HSEsol run on monoclinic LaTaO4 in P21/c finished: cell volume per atom = 13 Å³ per atom [observed: volume = 13.58 Å³/atom (diffraction)]
r²SCAN run on NbMo3Co4Si4 in P1 finished: theoretical density = 8.27 g/cm³, formation energy ΔE_cp relative to the most competing phases = -6 meV atom⁻¹, cohesive energy E_c = 5.57 eV atom⁻¹, electronic density of states at the Fermi level N(E_F) = 0.42 per eV per atom
r²SCAN+rVV10 run on NiAs-type AlAs in P63/mmc finished: K_0 = 95 GPa [observed: bulk modulus = 73 GPa (NiAs type, high-pressure phase, extrapolated to zero pressure, EDXD)]
r²SCAN+rVV10 run on GeSi in P-6m2 finished: modulus of rigidity (G) = 62 GPa, tensile modulus = 150 GPa
r²SCAN run on Ba5Sc2Nb14O23F2 in I4/mmm finished: theoretical density = 6.51 g/cm³, formation energy ΔE_cp relative to the most competing phases = 61 meV atom⁻¹, cohesive energy E_c = 6.60 eV atom⁻¹, electronic density of states at the Fermi level N(E_F) = 0.14 per eV per atom
r²SCAN run on Rb2HgCdF6 in I4/m finished: ΔE_f = -2.4 eV atom⁻¹
r²SCAN run on Ag2In6Ga2As7Te3 in C2 finished: ΔE_f = -0.3 eV atom⁻¹
r²SCAN+rVV10 run on Ge4V4Re2O25 in P-1 finished: cell volume per atom = 15 Å³ per atom
r²SCAN+rVV10 run on Sb3Te2S2 in C2/m, (20-1) surface finished: work function = 4.2 eV
r²SCAN run on MgPdAu6 in I4/mmm finished: theoretical density = 15.99 g/cm³, formation energy ΔE_cp relative to the most competing phases = 5 meV atom⁻¹, cohesive energy E_c = 3.53 eV atom⁻¹, electronic density of states at the Fermi level N(E_F) = 0.28 per eV per atom
r²SCAN run on La3O in R-3c finished: total magnetic moment per atom = 0.0 Bohr magnetons per atom
r²SCAN run on Hg2Zn2Se3S in C2, (102) surface finished: surface formation energy = 0.3 J/m^2
r²SCAN run on NaDyMgSe3 in P21/c (remark: 4f moments left out) finished: total magnetic moment per atom = 0.0 Bohr magnetons per atom
r²SCAN run on NaCa3Dy2Ru6AlSi5 in P4mm (remark: 4f moments left out) finished: total magnetic moment per atom = 0.0 Bohr magnetons per atom
r²SCAN run on AcGe2 in I41/amd finished: theoretical density = 7.86 g/cm³, formation energy ΔE_cp relative to the most competing phases = -16 meV atom⁻¹, cohesive energy E_c = 4.47 eV atom⁻¹, electronic density of states at the Fermi level N(E_F) = 0.39 per eV per atom
GGA-PBEsol run on ThNbC2 in Pnma finished: cell volume per atom = 15 Å³ per atom
rev-vdW-DF2 run on GeC11F24 in Pc, no spin finished: cell volume per atom = 14 Å³ per atom
r²SCAN run on Mo3Sb(100) surface in Pm-3n finished: surface formation energy = 1.7 J/m^2
r²SCAN+D4 run on Sb8Te3 in R-3m finished: theoretical density = 6.44 g/cm³, formation energy ΔE_cp relative to the most competing phases = 6 meV atom⁻¹, electronic density of states at the Fermi level N(E_F) = 0.05 per eV per atom
r²SCAN run on Zr9Ga2C6 in P-3m1 finished: cell volume per atom = 16 Å³ per atom
r²SCAN run on NiFe2O4(001) surface in Imma (remark: may be polar) finished: surface formation energy = 1.3 J/m^2
r²SCAN+rVV10 run on CsTi3Sn2Sb3 in P6/mmm finished: total magnetic moment per atom = 0.0 Bohr magnetons per atom
r²SCAN+rVV10 run on TlIn7P8 in P-42m finished: calculated band-gap energy = 0.8 eV
r²SCAN run on CaSmSi2(001) surface in Pmmn finished: surface formation energy = 0.6 J/m^2
r²SCAN run on RbAgHfSeS2 in P21/m finished: r2SCAN high-frequency relative permittivity = 5.87
r²SCAN run on Hf2TiSi2(111) surface in P4/mbm finished: work function = 4.2 eV
BEEF-vdW run on perovskite GdRhO3 (remark: the magnetic order is undecided) finished: total magnetic moment per atom = 0.0 Bohr magnetons per atom
r²SCAN run on BaLaAlHfO6(110) surface in F-43m finished: surface formation energy = 1.4 J/m^2
r²SCAN+rVV10 run on Pb2MgSe3 in Pnma finished: theoretical density = 6.74 g/cm³, formation energy ΔE_cp relative to the most competing phases = 95 meV atom⁻¹, cohesive energy E_c = 3.53 eV atom⁻¹
a fit to the RPA's screening (on r²SCAN's bands) run on ZnNiF6 in R-3 finished: range-separation parameter μ = 1.34 Å⁻¹
r²SCAN run on RuOsSi2 in Fm-3m, H in an interstitial position finished: binding energy E_b of one inserted H atom = -1.98 eV, excess volume of the cell with one added H atom over the pristine cell = 4.1 Å^3, change in total magnetic moment of the cell on adding one H atom = 0.00 μ_B
r²SCAN run on MgSnP2 in Pna21 finished: cell volume per atom = 25 Å³ per atom